Q: What does HSE06 give for Ga2 Ge1 Se1 [#122] (pressurized to 4 GPa) (remark: without LO-TO splitting)?
A: The highest phonon wavenumber at q = 0 (without LO–TO splitting) is 316 cm⁻¹.

Task: estimate the PBEsol result for Hf4 Rh1 Zr1 [#123].
Answer: c33 142.9 GPa, c44 67.93 GPa, ħω_p (directional average) 4.215 eV, intraband plasma energy for polarisation parallel to the basal plane 4.688 eV, Drude plasma energy ħω_p along the c axis 3.056 eV and orientationally averaged ρλ figure of merit 10.86 10⁻¹⁶ Ω m²

Q: What does HSE06 give for wurtzite MgTe [#186] (+1.5% (0001) biaxial strain) (remark: without LO-TO splitting)?
A: The highest phonon wavenumber at q = 0 (without LO–TO splitting) is 256 cm⁻¹.

Task: estimate the HSE06 result for Ce2 N2 Te1 [#164] (remark: without LO-TO splitting).
Answer: highest phonon wavenumber at q = 0 (without LO–TO splitting) 490 cm⁻¹

Q: What does r2SCAN-L give for CaLaPb6 [Fm-3m] (remark: doubtful: it includes the strain energy of another functional's geometry)?
A: The formation enthalpy is -0.41 eV/atom.

Task: estimate the HSE06 result for Hf1 Mo1 Ni1 Ti1 [#99].
Answer: cell volume per atom 15.9 Å³/atom

Task: estimate the r2SCAN result for As4 In5 Sb1 [#160].
Answer: lowest zone-center optical phonon frequency (negative if imaginary) 28.73 cm⁻¹

Task: estimate the PBEsol result for Ag2 Ca1 Se2 [#164].
Answer: calculated lowest direct bandgap 0.482 eV

Task: estimate the r2SCAN result for Ag1 Ni4 Sn1 [#216].
Answer: lowest zone-center optical phonon frequency (negative if imaginary) 83.78 cm⁻¹

Q: What does LDA give for As1 Ga1 In3 P3 [#8] (remark: doubtful: it includes the strain energy of another functional's geometry)?
A: The formation enthalpy is -0.23 eV/atom.

Task: estimate the PBEsol result for In1 N2 Sc1 [#166] (pressurized to 15 GPa).
Answer: calculated lowest direct bandgap 2.945 eV

Q: What does HSE06 give for C3 N1 Ru2 Ti2 [#65]?
A: The near-Fermi-level density of states (DOS, window half-width ≈ 0.2 eV) is 0.375 states/eV per atom.

Q: What does HSE06 give for Mg3 N2 [#194] (+3% (0001) biaxial strain, out-of-plane dimension fixed)?
A: The calculated energy gap is 2.27 eV.
Experimentally, unstrained Mg3 N2 (Ia-3) has a band gap of 2.8 eV.

Task: estimate the MACE-MPA-0 (machine-learned potential) result for Au1 Mg1 Sc2 [#123].
Answer: GH 34.03 GPa, Young's modulus (Voigt–Reuss–Hill average) 87.48 GPa, c11 106.7 GPa, c12 60.94 GPa, c13 49.89 GPa and c33 84.16 GPa

Task: estimate the B3LYP result for Be1 Os1 Si1 [#107].
Answer: calculated energy gap 1.58 eV

Q: What does PBEsol give for Mo3 Nb2 Ta1 [#123]?
A: The cell volume per atom is 16.3 Å³/atom.

Q: What does PET-OMAD-S (machine-learned potential) give for As3 Ga2 In2 P1 [#156] (uniaxial [0001] strain of +3.6%, laterally clamped)?
A: The lowest zone-center optical phonon frequency (negative if imaginary) is 37.01 cm⁻¹.

Q: What does WC give for Au2Zn [Cmc21]?
A: The cell volume per atom is 16.3 Å³/atom.

Task: estimate the PBEsol result for Ga1 Pd1 Y2 [#38] (remark: without LO-TO splitting).
Answer: highest phonon wavenumber at q = 0 (without LO–TO splitting) 192 cm⁻¹

Q: What does PET-OMAD-S (machine-learned potential) give for Al4 As3 Ga1 Sb2 [#160]?
A: The c44 is 29.63 GPa, the ν_VRH is 0.268, the empirically predicted hardness HV is 4.878 GPa, the polycrystalline longitudinal sound velocity is 4.888 km s⁻¹, the aggregate shear-wave velocity VS is 2.753 km s⁻¹ and the Debye characteristic temperature from elastic data is 311.2 K.

Task: estimate the SOGGA result for Cd2MnSe3 [P63mc] (remark: not the ground state).
Answer: maximum atom-resolved spin moment 4.292 μB

Q: What does PET-OMAD-S (machine-learned potential) give for C2 N3 Nb2 W3 [#156]?
A: The cell volume per atom is 10.5 Å³/atom.

Task: estimate the TM result for La6 Mo1 O12 [#148] (+1.5% (10-10) biaxial strain).
Answer: calculated energy gap 2.58 eV

Q: What does rev-vdW-DF2 give for A15 Nb3Ir?
A: The calculated energy gap is 0.00 eV.
When Nb3Ir (Pm-3n) is measured, the band gap is 0 eV (a metal, no gap).

Task: estimate the MS-B86bl result for Pb3 Se1 Sn2 Te4 [#107].
Answer: direction-averaged hole mass mh (harmonic mean) 0.183 m_e

Q: What does HSE06+BSE give for O2 Te1 Y2 [#139] (-1.6% (110) biaxial strain)?
A: The electron–hole binding energy of the lowest direct excitonic state is 0.392 eV, the lowest dipole-allowed exciton energy is 2.641 eV and the refractive index at 589 nm including excitonic effects is 2.983.

Task: estimate the PBEsol result for Ag2 Cd1 O4 Zr1 [#82].
Answer: cell volume per atom 16.1 Å³/atom

Q: What does PBEsol give for Ag2 Ge1 Mg2 Si3 Sr2 [#5]?
A: The cell volume per atom is 20.7 Å³/atom.

Q: What does rVV10 give for Hf1 S3 Se1 Ta1 [#156]?
A: The cell volume per atom is 22.0 Å³/atom.

Q: What does r2SCAN give for Ru2Si3 [P-3m1]?
A: The formation enthalpy is -0.39 eV/atom.

Task: estimate the PBEsol result for Na2 Nb5 O16 Ta1 [#1] (remark: doubtful: the cell isn't fully relaxed).
Answer: incompressibility 107 GPa

Task: estimate the PBEsol result for Ge1 Ru2 [#71].
Answer: formation enthalpy 0.05 eV/atom